DFT results

Q: What does EAM (force field) give for TaW3 (Fm-3m)?
A: The volume is 16.3 A^3/atom.

Task: estimate the DFT-PBEsol result for Y2Se2HI (Pmm2, #25) (-1.5% (010) biaxial strain).
Answer: volume 22.7 A^3/atom

Task: estimate the DFT-PBEsol result for Pb2HfRuO6 (Fm-3m, #225).
Answer: volume 13.0 A^3/atom

Task: estimate the DFT-PBE result for MgCdS2 (R-3m, #166).
Answer: volume 19.4 A^3/atom

Q: What does MACE-MPA-0 (machine-learned potential) give for WIrO4 (Pmmm, #47) (-0.5% uniaxial deformation along [100]) (remark: doubtful: it relaxed to a cell whose proportions differ from the given one's by over 8%)?
A: The volume is 11.7 A^3/atom.

Q: What does r²SCAN+D3(BJ) give for NbCl5 (P21/c)?
A: The volume is 29.1 A^3/atom.
In the lab, it shows a volume of 26.72 Å³/atom (diffraction).

Q: What does optB88-vdW give for SnZnS2 (P-6m2, #187) (P = 1 GPa)?
A: The volume is 26.5 A^3/atom.

Q: What does DFT-PBE give for NaBeAs (P63/mmc, #194) (initialized in the P63/mmc phase)?
A: The volume is 19.1 A^3/atom.
In the lab, it shows a volume of 18.85 Å³/atom (diffraction).

Task: estimate the DFT-PBE result for kesterite Cu2ZnSnSe4 (I-4) (+1% biaxial strain in the (001) plane).
Answer: volume 24.2 A^3/atom
Experimentally, unstrained Cu2ZnSnSe4 (I-42m) has a volume of 22.93 Å³/atom (diffraction).

Q: What does DFT (LDA) give for ScInN2 (P-3m1, #164)?
A: The volume is 11.6 A^3/atom.

Q: What does DFT-PBE give for TiTaMo4 (P2/m) (+0.75% biaxial strain in the (001) plane)?
A: The volume is 16.3 A^3/atom.

Task: estimate the MACE-MPA-0 (machine-learned potential) result for Sr2HfTiO6 (Amm2).
Answer: volume 13.4 A^3/atom

Q: What does MACE-MPA-0 (machine-learned potential) give for SnGe3O8 (Immm, #71)?
A: The volume is 10.5 A^3/atom.

Task: estimate the DFT-PBE result for GeSi3O8 (C2/m) (-3% biaxial strain in the (100) plane).
Answer: volume 8.2 A^3/atom

Q: What does PET-MAD-S 1.6 (machine-learned potential) give for alpha-titanium?
A: The volume is 17.4 A^3/atom.
When it is measured, the volume is 17.66 Å³/atom (diffraction).

Q: What does DFT-PBEsol give for B1 potassium fluoride?
A: The volume is 18.6 A^3/atom.
When it is measured, the volume is 19.11 Å³/atom (diffraction).

Task: estimate the PET-OMAD-S (machine-learned potential) result for HfNb2N3 (P-3m1).
Answer: volume 10.8 A^3/atom

Task: estimate the MACE-MPA-0 (machine-learned potential) result for magnesium cobaltite (Pmmn, #59).
Answer: volume 10.0 A^3/atom

Task: estimate the DFT-PBEsol result for ReTcO6 (P4/mmm, #123).
Answer: volume 13.1 A^3/atom

Task: estimate the MACE-MPA-0 (machine-learned potential) result for BaSrZrPbO6 (F-43m, #216).
Answer: volume 15.6 A^3/atom

Q: What does DFT-PBEsol give for GaAs (P63/mmc)?
A: The volume is 19.0 A^3/atom.
Measurements on GaAs (F-43m) find a volume of 22.59 Å³/atom (diffraction).

Q: What does DFT (LDA) give for MoSSe (P63mc, #186)?
A: The volume is 18.0 A^3/atom.

Task: estimate the DFT (LDA) result for scandium orthoniobate (P-4m2, #115) (P = 6 GPa).
Answer: volume 9.8 A^3/atom

Task: estimate the DFT-PBE result for RuNiAl3 (I4mm, #107) (P = 5 GPa).
Answer: volume 13.0 A^3/atom

Q: What does MACE-MPA-0 (machine-learned potential) give for HfWO4 (Pc) (-2.25% biaxial strain in the (100) plane)?
A: The volume is 11.6 A^3/atom.

Q: What does CHGNet 0.3.0 (machine-learned potential) give for CaTl3 (Pm-3m, #221)?
A: The volume is 29.1 A^3/atom.
In the lab, CaTl3 (Pm-3m) shows a volume of 27.54 Å³/atom (diffraction).

Q: What does PBE+U give for CuMnAsO4 (Pnma)?
A: The volume is 12.9 A^3/atom.

Task: estimate the rev-vdW-DF2 result for SnNbMoSe6 (P3m1, #156).
Answer: volume 22.6 A^3/atom

Q: What does PET-OMat-S (machine-learned potential) give for mercuric arsenide (Pn-3m, #224)?
A: The volume is 28.4 A^3/atom.

Q: What does rev-vdW-DF2 give for TaReS2Se2 (P3m1, #156)?
A: The volume is 19.7 A^3/atom.

Task: estimate the DFT-PBEsol result for rhombohedral perovskite lanthanum gallium oxide (+1.5% (0001) biaxial strain).
Answer: volume 11.9 A^3/atom
In the lab, unstrained LaGaO3 (R-3c) shows a volume of 11.91 Å³/atom (diffraction).

Q: What does DFT-PBEsol give for AgCuCd (Imma, #74)?
A: The volume is 16.4 A^3/atom.